Calculated properties

Within PBEsol, Fe6Pd8CoNi (Cmmm) is found to have a density of states within about 0.4 eV of the Fermi energy of 0.827 states/eV per atom, a spin polarization ratio near the Fermi energy of -59.63 %, a G_VRH of 90.71 GPa, a Young's modulus (Voigt–Reuss–Hill average) of 236.2 GPa, a maximum local spin moment of 3.114 Bohr magnetons and a formation energy referenced to the I4/mmm phases of Fe₃Pd₄Ni and Fe₃Pd₄Co of 1.374 meV/atom.
A (11-20) film of SrIrNiZn (about 8 Å thick, with Ru for the outermost Ir) was studied in HSE06, where its theoretical energy gap equals 0.0 eV.
The (110) surface of Hf₅Fe₄Cu intermetallic (P4/mmm) (8.7 Å slab) was studied in r2SCAN (remark: doubtful), where its spin polarization ratio near the Fermi energy equals -24.09 %.
the La₃Si₂C₂ (100) surface (I4/mmm) (7.6 Å slab) was studied in vdW-DF3-opt1, where its density of states within about 0.2 eV of the Fermi energy equals 0.749 states/eV per atom.
Within r2SCAN-L, a neutral O interstitial (Oᵢ) in AgF₃ (silver(III) fluoride) (Im-3) (in the fluorine-rich limit, using a cell of 32 atoms) (remark: doubtful: it includes the strain energy of another functional's geometry) is found to have an E_f of 1.3 eV.
A neutral Ir interstitial in IrGe4 (C2/c) (30-atom cell) was studied in r2SCAN, where its maximum host-atom displacement equals 0.885 Å.
Within r2SCAN, Mg substituting for Sn in Pt2Zn3Sn2 (P63/mmc) (1 in 12) is found to have a substitution energy of -0.5 eV.
Within r2SCAN, In₄AgCuSb₂Se₄ (C222) is found to have an average volume per atom of 29 Å3/atom.
Re at the Fe position (ReFe) in L12 PtFe₃ (Pm-3m) (1 in every 24 substituted) was studied in PBEsol+DMFT, where its highest long-lived on-site d-electron moment in the paramagnetic (PM) phase equals 2.118 Bohr magnetons and its largest instantaneous d-shell magnetic moment equals 2.553 Bohr magnetons.
Within LDA, Pb₈SeSTe₆ (P-1) (remark: doubtful: the result may have an error that comes from the set-up or the analysis) is found to have a harmonic mean of the directional hole effective masses of 0.078 m_e.
Ti₂TaSiC₄ (P3m1) was studied in PBEsol, where its density of states within about 0.4 eV of the Fermi energy equals 0.248 states/eV per atom.
Within r2SCAN, the hafnium nitride Hf₃N (P6₃22) is found to have a density of states within about 0.2 eV of the Fermi energy of 0.321 states/eV per atom.
Within vdW-DF2, the (010) surface of CaAu3Sn3 (P21/m) (4.7 Å film) (remark: doubtful) is found to have a density of states within about 0.2 eV of the Fermi energy of 0.379 states/eV per atom.
Experiment gives undoped ZnGeAs2 (chalcopyrite, I-42d) a band gap of 1.15 eV (300 K). Within HSE06, Ta at the Zn position (TaZn) in chalcopyrite zinc germanium diarsenide (I-42d) (1 in every 8 substituted) is found to have a theoretical maximum gap around the Fermi energy of 0.224 eV and a theoretical HOMO-LUMO gap of 0.000 eV.
The (001) surface of NaAsS2 (C2/c) (5.5 Å film) was studied in PBEsol, where its surface energy equals 0.2 J/m^2.
In experiments on bulk GeO2 (rutile, P42/mnm), the band gap is 4.6 eV (single crystal, spectroscopic ellipsometry). The (001) surface of GeO₂ (germanium(IV) oxide) (C2/m) (6.0 Å slab) was studied in r2SCAN, where its theoretical energy gap equals 3.5 eV.
Within BEEF-vdW, the barium tin germanide BaSn₂Ge₂ (I4/mmm) is found to have a density of states within about 0.4 eV of the Fermi energy of 0.382 states/eV per atom.
ScAgZn2 (F-43m) was studied in PBEsol, where its average volume per atom equals 16 Å3/atom.
Within LDA, the (11-20) surface of lanthanum bismuth sulfide La₂BiS (R-3m) (10.9 Å slab) (remark: doubtful: it includes the strain energy of another functional's geometry) is found to have a surface energy of 1.0 J/m^2.
An isolated sheet of AsO₂ (arsenic dioxide) (Pnma) (1-layer) was studied in HSEsol, where its theoretical E_g (direct) equals 5.481 eV.
Within LDA, CaZrN2 (Imma) is found to have a theoretical energy gap of 0.0 eV.
A neutral Cl self-interstitial (Clᵢ) in Sr₃AsClBr₂ (P4/mmm) (28 atoms per supercell, pure elements as reference) was studied in r2SCAN, where its E_f equals -1.4 eV.
Within r2SCAN, Cl at the O position (ClO) (site 4 of 4) in TiLaP₂O₈ (C2) (1 in every 32 substituted) is found to have a total spin moment per cell of 5 Bohr magnetons and a maximum local spin moment of 1.124 Bohr magnetons.
Zn at the Ni position (ZnNi) in delta-Ni₂Al₃ (1 in every 12 substituted) was studied in PBEsol, where its substitution energy equals 1.4 eV.